Calculated properties

InGaSc5Sb7 (#160) / r2SCAN meta-GGA / theoretical E_gap 0.51 eV
Ba3Nb2HfO9 (#164) / SevenNet-0 (machine-learned potential) (remark: without LO-TO splitting) / highest phonon wavenumber at q = 0 (without LO–TO splitting) 650 cm-1
iron telluride (#225), on the lattice of GaTe / r2SCAN meta-GGA / net magnetization 1.95 μB/atom
Pb4MgS2Se3 (#166) / AM05+U / mean atomic volume 25.8 A^3/atom
tetragonal CaTiO3 (I4/mcm), -1.5% uniaxial strain along [110] / DFT (PBEsol) / wavenumber of the lowest-lying optical phonon at the Brillouin zone centre (negative if imaginary) -99.66 cm-1
C16H12N2O8PtS4 (#2), at 4 GPa / r2SCAN+D3(BJ) / me* 1.07 m0
Cd5Mg2Se2Te5 (#160) / SevenNet-l3i5+D3(BJ) (machine-learned potential) / polycrystalline shear modulus in the Voigt-Reuss-Hill approximation 11.60 GPa / polycrystalline Young's modulus (Hill) 31.76 GPa / elastic tensor component C11 60.46 GPa / elastic tensor component C12 33.84 GPa / elastic tensor component C13 28.13 GPa / elastic tensor component C33 62.61 GPa
C6H5NO3 (#11), at 2 GPa / r2SCAN+D3(BJ)-ATM / mean atomic volume 8.7 A^3/atom [observed: C6H5NO3 (P21/m) at ambient pressure: volume = 9.91 Å³/atom (125 K, diffraction)]
Fe8S4TeSe3 (#107), +1.2% uniaxial strain along [100] / rev-vdW-DF2 / theoretical E_gap 0.00 eV
ZrNbC2 (#164) / HSE06 hybrid DFT / wavenumber of the lowest-lying optical phonon at the Brillouin zone centre (negative if imaginary) 101.6 cm-1
HoIn2O4Cl (#123), on the lattice of HoBi2O4Cl / HSE06 hybrid DFT (remark: doubtful) / theoretical E_gap 1.62 eV
CeCu2Si2 (#139) / DFT (PBEsol) / D(E) averaged from about 0.2 eV below to about 0.2 eV above EF 1.309 states/eV per atom
tin(II) bromide (#164) / rev-vdW-DF2 / E_form -1.01 eV atom⁻¹ [observed: SnBr2 (Pnma): formation enthalpy = -63.6 kcal/mol (single crystal, 298 K)]
CsK2Ag3C6 (C2/m) / DD-r2SCANH / theoretical E_gap 4.77 eV
AgCu3Al6 (#156) / mBEEF / D(E) averaged from about 0.2 eV below to about 0.2 eV above EF 0.250 states/eV per atom
PbTiGe2O7 (#5) / SevenNet-0 (machine-learned potential) / polycrystalline shear modulus in the Voigt-Reuss-Hill approximation 46.11 GPa / polycrystalline Young's modulus (Hill) 120.5 GPa / polycrystalline Poisson's ratio ν (Hill average) 0.307 / longitudinal sound velocity vl (polycrystalline) 5.354 km/s / isotropic aggregate VS 2.825 km/s / elastic-constant Debye temperature TD 396.0 K
AgIn8 (I4/mmm) / DFT (PBEsol) / mean atomic volume 24.2 A^3/atom
Cs4Ag2PBi (#38) / WC (remark: doubtful: it includes the strain energy of another functional's geometry) / E_form -0.32 eV atom⁻¹
In2Al3As3Bi2 (#44) / PET-MAD-S 1.6 (machine-learned potential) / mean atomic volume 28.5 A^3/atom
nickel oxide (#166), -0.75% uniaxial strain along [1-100] / TM (remark: doubtful) / mh* (harmonic average over directions) 0.919 m0 [observed: unstrained NiO (rocksalt, Fm-3m): hole mass = 6 m_e]
TaNb6 (#139) / r2SCAN meta-GGA / elastic tensor component C33 257.2 GPa / elastic tensor component C44 18.07 GPa / polycrystalline Poisson's ratio ν (Hill average) 0.418 / longitudinal sound velocity vl (polycrystalline) 4.757 km/s / isotropic aggregate VS 1.785 km/s / elastic-constant Debye temperature TD 230.0 K
V4W5 (#139) / r2SCAN meta-GGA / D(E) averaged from about 0.2 eV below to about 0.2 eV above EF 0.756 states/eV per atom
C18H12N4 (P-1) / HSE06+D3(BJ) (remark: doubtful) / mh* (harmonic average over directions) 0.768 m0
LiSc2BiO6 (R3), -1.5% biaxial strain in the (0001) plane / r2SCAN meta-GGA / theoretical direct band gap 2.879 eV
hafnium triselenide (#11), +1% uniaxial strain along [100] / rev-vdW-DF2 / energy difference ΔE with respect to the unstrained lattice 0.630 meV atom⁻¹ / tension-positive uniaxial stress 0.962 GPa
Pt5Li (P4/mmm) / DFT (PBEsol) (remark: without LO-TO splitting) / highest phonon wavenumber at q = 0 (without LO–TO splitting) 441 cm-1
Lu2Co3NiSi4 (#24) / DFT (PBEsol) / mean atomic volume 13.8 A^3/atom
MgCu2WN4 (I-42m), +1.5% uniaxial strain along [100] / DFT (PBEsol) / mean atomic volume 11.9 A^3/atom
RuNi2Ge4 (#166) / PET-OMat-S (machine-learned potential) / E_form -0.16 eV atom⁻¹
FeCuS3 (#148) / DFT (PBEsol) / E_form -0.32 eV atom⁻¹
In2Al5Sb6As (R3m) / WC (remark: doubtful: it includes the strain energy of another functional's geometry) / E_form -0.13 eV atom⁻¹
Hf2ZrVN4 (Pmmm) / DFT (PBEsol) / polycrystalline Poisson's ratio ν (Hill average) 0.260 / longitudinal sound velocity vl (polycrystalline) 6.816 km/s / isotropic aggregate VS 3.883 km/s / elastic-constant Debye temperature TD 581.0 K